Simulation summary

Formula & Space group & Functional & Result & measured \\
\hline
GdK3P2S8 & P2_1 & r²SCAN+rVV10 & formation enthalpy -1.25 eV/atom & - \\
NbBaRbSe4 & P2_1/m & r²SCAN+rVV10 & average Bader volume of Rb 29.2 Å^3; average Bader volume of Ba 27.9 Å^3; average Bader volume of Nb 15.6 Å^3; average Bader volume of Se 40.6 Å^3 & - \\
BiGaSc4N & Cmcm & r²SCAN & average partial charge on scandium by Bader partitioning 1.50 e; average partial charge on gallium by Bader partitioning -2.12 e; average partial charge on bismuth by Bader partitioning -1.85 e; average partial charge on nitrogen by Bader partitioning -2.02 e & - \\
Mn3Mg2La5O15 & P-1 & r²SCAN+U & average volume per atom 11.8 Å³/atom & - \\
Ga5Mn2 & P4/mbm & r²SCAN & average volume per atom 14.8 Å³/atom & volume = 15.19 Å³/atom (293 K, diffraction) \\
Ta2Co2In & P4/mbm & r²SCAN & formation enthalpy -0.10 eV/atom & - \\
AgNiBr4 & P2/m & r²SCAN+U+rVV10 & μ0M 0.23 T; Fermi-level spin polarization -87 % & - \\
CuTl2Br4 & P4/mmm & r²SCAN+rVV10 & valence-band hole effective mass within the ab plane 1.1 m0; hole eff. mass (c direction) 0.47 m0 & - \\
K3BrF6 & P21/c & r²SCAN & energy offset between the first and second valence bands 0.00 eV & - \\
AlCo2Mg & P4/mmm & r²SCAN & max. atomic-sphere spin moment ms 1.25 μ_B & - \\
Sr3Mg2Sn4 & C2/m & r²SCAN & average volume per atom 30.8 Å³/atom & - \\
NaPuBe2H8 & P-3 & r²SCAN & average volume per atom 10.5 Å³/atom & - \\
IrNi4Hf & F-43m & r²SCAN & second-order elastic constant C11 383 GPa; second-order elastic constant C12 162 GPa; second-order elastic constant C44 123 GPa & - \\
CuBa2F6 & Cmce & r²SCAN & first-order pressure coefficient of the electronic gap -73.7 meV/GPa; calculated volumetric deformation potential of the energy gap 4.46 eV; calculated V(∂Eg^dir/∂V) 4.43 eV; d(log moment)/d(log volume) 0.09; K 60.5 GPa & - \\
V2AcGdO8 & I-4m2 & r²SCAN & μ0M 0.45 T & - \\
NbAgS4 & P1 & r²SCAN & hole effective mass at 16° from the a axis 0.80 m0; effective hole mass 17° away from the [111] direction 1.8 m0; effective hole mass 3° away from the [01−1] direction 4.7 m0 & - \\
TiNaRbBr6 & P312 & r²SCAN+rVV10 & Ti–Br nearest-neighbor distance 2.52 Å; Na–Br nearest-neighbor distance 2.90 Å; Rb–Br nearest-neighbor distance 3.36 Å & - \\
AuFe2O & Ima2 & r²SCAN & average volume per atom 13.4 Å³/atom & - \\
Zn2TlK2F7 & I4/mmm & r²SCAN shifted to the HSE06 gap & ordinary index no at 589 nm (E ⊥ c) 1.63; refractive index along the c axis at 589 nm 1.62 & - \\
TlPdDy & P-62m & r²SCAN & DOS(EF) 0.76 per eV per atom & - \\
Al2TlKBr8 & R-3 & r²SCAN+rVV10 & electron effective mass m* 2.60 m0 & - \\
C18H21N & P-1 & r²SCAN+rVV10 & C–H nearest-neighbor distance 1.08 Å; C–N nearest-neighbor distance 1.16 Å; dNN(C–C) 1.39 Å & - \\
Li2Al2Te3Se & C2 & r²SCAN+rVV10 shifted to the HSE06 gap & refractive index along the b axis at 589 nm 2.49; n (λ = 589 nm, E at 26° to c) 2.49; index of refraction at 54° to the a-axis for a wavelength of 589 nm 2.53 & - \\
ZnCePN & R-3m & r²SCAN & Vzz at the N nucleus -0.32 ×10²¹ V/m²; EFG asymmetry (N) 0.00; magnitude of the N quadrupole coupling constant 0.160 MHz; frequency of the uppermost N NQR line 0.120 MHz & - \\